Computed values

| Crystal | Symmetry | System | Method | Mean atomic volume [Å3/atom] | experimental value |
|---|---|---|---|---|---|
| Cd4SSeTe2 | P3m1 | -0.75% biaxial strain in the (0001) plane | MACE-MPA-0 (machine-learned potential) | 32.2 | - |
| Sc2InP3 | P-6m2 | at 5 GPa | DFT (PBEsol) | 18.4 | - |
| AlBN2 | P3m1 | -1% uniaxial strain along [11-20] | PET-MAD-S 1.6 (machine-learned potential) | 8.2 | - |
| HfWN2 | P-6m2 | - | DFT (PBE) | 11.1 | - |
| Hg4S2TeSe | P-4m2 | +3.6% biaxial strain in the (110) plane | CHGNet 0.3.0 (machine-learned potential) | 30.2 | - |
| high cristobalite (SiO2) | - | -1% biaxial strain in the (111) plane | non-SCC DFTB (tight binding) | 16.0 | unstrained SiO2 (Fd-3m): volume 15.04 Å³/atom (diffraction) |
| W2SeTe3 | P3m1 | at 2 GPa | rev-vdW-DF2 | 23.9 | - |
| Ga2AlAs2Sb | P3m1 | - | WC | 24.9 | - |
| Eu2Au12As6P | P-3 | - | PBE+U | 20.9 | - |
| WRe3Te8 | Imm2 | - | DFT (LDA) | 24.4 | - |
| Pb2SiC | P-6m2 | - | rev-vdW-DF2 | 27.6 | - |
| SrCa2Pd3O6 | Cmmm | - | MACE-MPA-0 (machine-learned potential) | 13.2 | - |